Within PET-MAD-S 1.6 (machine-learned potential), BaSrAg2Te2F2 in P4mm is found to have a c44 of 25.44 GPa, a Voigt-Reuss-Hill Poisson ratio ν_VRH of 0.301, a longitudinal sound velocity v_l (polycrystalline) of 3.509 km s⁻¹, a transverse acoustic velocity v_T in polycrystalline form of 1.873 km s⁻¹ and a Debye characteristic temperature from elastic data of 216.1 K. Within DFT (r2SCAN), strontium lanthanum copper arsenide (SrLaCu2As2) in P-3m1 (in the unit cell of SrLaPt2As2) is found to have a density of states within about 0.2 eV of the Fermi energy of 0.336 states/eV per atom, a Drude plasma energy ħω_p averaged over directions of 2.471 eV, a Drude plasma frequency for light polarized in the basal plane of 2.954 eV, an intraband plasma energy for polarisation parallel to the c axis of 0.929 eV, a (ρλ)_avg over directions of 31.36 10⁻¹⁶ Ω m² and a basal-plane ρλ of 22.29 10⁻¹⁶ Ω m². Within hybrid DFT (HSE06), dititanium carbide in R-3m (remark: doubtful: it includes the strain energy of another functional's geometry) is found to have an energy relative to the Fd-3m phase of 22.46 meV/atom. Within DFT (PBEsol), NbMo2Pt in P4/mmm is found to have a heat of formation of -0.17 eV/atom. Within BEEF-vdW, PdSbSe in Pmn2_1 is found to have a heat of formation of -0.36 eV/atom. Within TASK, K2RuO2Cl4 in I4/mmm is found to have a calculated bandgap energy of 1.90 eV. Sc3GaAlN5 in I4mm was studied in DFT (r2SCAN), where its heat of formation equals -1.53 eV/atom. the Y-Er-Au-Zn compound Y2ErAuZn2 in P-3m1 was studied in PET-OMat-S (machine-learned potential), where its compression modulus equals 68 GPa. Within HSE06+D3(BJ), diindium pentatelluride(I) is found to have a calculated bandgap energy of 1.39 eV. Within rVV10, SnHfSSe3 in Cm is found to have a mean atomic volume of 25.6 Å³ per atom. Within DFT (PBEsol), RbScC2S6 in R-3 is found to have a mean atomic volume of 24.4 Å³ per atom. lithium hexafluoroplumbate(IV) in P-31m was studied in RPA@r2SCAN, where its heat of formation equals -2.53 eV/atom. Zn2STe in P3m1 (uniaxial strain ∥ [0001]: -1.5%) was studied in Stillinger-Weber (force field), where its mean atomic volume equals 24.1 Å³ per atom. Within DFT (r2SCAN), Sc3Se2S in Cmcm is found to have a density of states within about 0.4 eV of the Fermi energy of 0.623 states/eV per atom, a highest zone-center phonon frequency of the computed cell of 293.3 cm^-1 and a ScS–ScSe mixing energy (P63/mmc endmembers as reference) of 8.798 meV/atom. Within optB88-vdW, LaNiGe2Si in I4mm is found to have a density of states within about 0.2 eV of the Fermi energy of 0.257 states/eV per atom. Within hybrid DFT (HSE06), NiCu3In2 in P-3m1 (+2.4% biaxial strain in the (10-10) plane, other dimensions held) is found to have a density of states within about 0.2 eV of the Fermi energy of 0.266 states/eV per atom, an energy relative to the unstrained structure of 12.40 meV/atom and a ⟨σ_∥⟩ (tension positive) of 5.270 GPa. Within hybrid DFT (HSE06), LaCu2SnGe in I4mm is found to have a density of states within about 0.2 eV of the Fermi energy of 0.223 states/eV per atom. B31 nickel monosilicide (+3% (001) biaxial strain) was studied in LAK, where its mean atomic volume equals 12.6 Å³ per atom. When unstrained NiSi (Pnma) is measured, the volume is 12.15 Å³/atom (diffraction). In2AlNAs2 in I-4m2 (+0.5% (001) biaxial strain) was studied in DFT (r2SCAN), where its energy relative to the unstrained structure equals 0.352 meV/atom and its ⟨σ_∥⟩ (tension positive) equals 0.555 GPa. Within DFT (PBEsol), Cu2MgGeSSe3 in Cm (at p = 2 GPa) is found to have a minimum optical phonon frequency ω_min at the Γ point (imaginary modes negative) of 50.64 cm^-1. Ga4B2As3Sb3 in P3m1 was studied in DFT (PBEsol), where its mean atomic volume equals 22.4 Å³ per atom. Hg3Ga3Te2SeI3 in P31m was studied in PBEsol+D4, where its compression modulus equals 27 GPa. Within DFT (PBEsol), Hg3SnSeTe3 in P4/mmm is found to have a c33 of 108.5 GPa, a c44 of 16.54 GPa, a Voigt-Reuss-Hill Poisson ratio ν_VRH of 0.331, a longitudinal sound velocity v_l (polycrystalline) of 3.055 km s⁻¹, a transverse acoustic velocity v_T in polycrystalline form of 1.534 km s⁻¹ and a Debye characteristic temperature from elastic data of 170.8 K. tungstia in Pbcn was studied in DFT (LDA), where its calculated bandgap energy equals 1.48 eV. As measured, WO3 (P21/c) has a band gap of 2.7 eV (indirect). Within DFT (PBEsol), lead(II) zirconate in R-3 is found to have a calculated bandgap energy of 2.86 eV. ScInZnSe3 in Cmcm (-1% biaxial strain in the (010) plane) was studied in DFT (PBEsol), where its calculated bandgap energy equals 1.00 eV. Within DFT (r2SCAN), the Y-Cu-Sn compound YCu2Sn in I4/mmm (in the unit cell of YRh2Sn) is found to have a nearest-neighbor distance averaged over all atoms of 2.868 Å and a mean distance d_avg of the 14 nearest atoms from the Cu site of 3.056 Å. manganese cobalt germanide (MnCo2Ge) in Fm-3m was studied in DFT (LDA), where its total magnetic moment per atom equals 1.25 μ_B/atom. Experimentally, MnCo2Ge (Fm-3m) has a saturation moment per atom of 1.28 μB. Within r2SCAN+rVV10, Si2GeP4 in Imma is found to have a heat of formation of 0.10 eV/atom. Within DFT (r2SCAN), the Ag-Ga compound Ag3Ga in Pm-3m (+0.8% (111) biaxial strain) is found to have a mean atomic volume of 17.1 Å³ per atom. Within SOGGA11-X, radium tin fluoride (RaSnF6) in R-3 is found to have a calculated smallest valence-to-conduction band gap at the same k-point of 10.02 eV. Within DFT (LDA), Se5S3 in P1 (at 4 GPa) is found to have a mean atomic volume of 21.5 Å³ per atom.